{"formula": "α-quartz silica", "case": "(0001) facet, slab thickness = 5.5 Å", "xc": "RPBE+D3", "electron affinity [eV]": 4.5, "measured": "SiO2 (phase not stated): electron affinity 0.9 eV"}
{"formula": "1T-hafnium diselenide", "sg": "P-3m1, trigonal", "case": "sheet, number of layers: 1", "xc": "PBEsol", "electron affinity [eV]": 5.1}
{"formula": "Sn3S2Se3Te", "case": "sheet", "xc": "PBE", "electron affinity [eV]": 5.3}
{"formula": "Sb4SSeTe4", "sg": "Pm, monoclinic", "case": "sheet, number of layers: 1", "xc": "HSE06@PBE", "remark": "doubtful", "electron affinity [eV]": 4.5}
{"formula": "ScAlN2", "sg": "R-3m, rhombohedral", "case": "(11-20) facet, slab thickness = 7.6 Å", "xc": "LDA", "electron affinity [eV]": 3.6}
{"formula": "rutile germanium dioxide", "sg": "P42/mnm, tetragonal", "case": "(001) facet, slab thickness = 5.8 Å", "xc": "revTPSS", "electron affinity [eV]": 5.8}
{"formula": "SnGeSe2", "sg": "P21/m", "case": "sheet, 2 layers", "xc": "HSE06@PBE", "electron affinity [eV]": 3.8}
{"formula": "Na2PtC2", "sg": "P-3m1, trigonal", "case": "(11-20) facet, slab thickness = 9.1 Å", "xc": "SCAN", "electron affinity [eV]": 3.3}
{"formula": "ZrSeS2", "case": "sheet", "xc": "WC", "remark": "doubtful", "electron affinity [eV]": 4.9}
{"formula": "SnSi3C2Ge2", "sg": "P3m1, trigonal", "case": "(11-20) facet, slab thickness = 9.1 Å", "xc": "PBE", "electron affinity [eV]": 4.4}
{"formula": "rhombohedral germanium selenide", "case": "sheet, number of layers: 1", "xc": "vdW-DF-C09", "remark": "doubtful", "electron affinity [eV]": 3.7, "measured": "GeSe (Pnma): electron affinity 4.27 eV (ionisation energy less the band gap)"}
{"formula": "InGa2Sb2As", "sg": "P3m1, trigonal", "case": "(11-20) facet, slab thickness = 4.3 Å", "xc": "PBE", "electron affinity [eV]": 3.5}
{"formula": "wurtzite indium nitride", "sg": "P63mc, hexagonal", "case": "(11-20) facet, slab thickness = 5.4 Å", "xc": "PBE", "electron affinity [eV]": 4.8, "measured": "InN (P63mc): electron affinity 5.8 eV (approximate value)"}
{"formula": "hexagonal zinc sulfide", "case": "(10-10) facet, slab thickness = 9.8 Å", "xc": "PBEsol", "electron affinity [eV]": 3.7, "measured": "ZnS (zincblende, F-43m): electron affinity 3.9 eV"}
{"formula": "Al4P3As", "sg": "R3m", "case": "(11-20) surface, 9.8 Å film", "xc": "PBE+D3", "electron affinity [eV]": 4.8}
{"formula": "Bi6Sb2Se7S5", "case": "sheet", "xc": "PBE", "remark": "doubtful", "electron affinity [eV]": 5.1}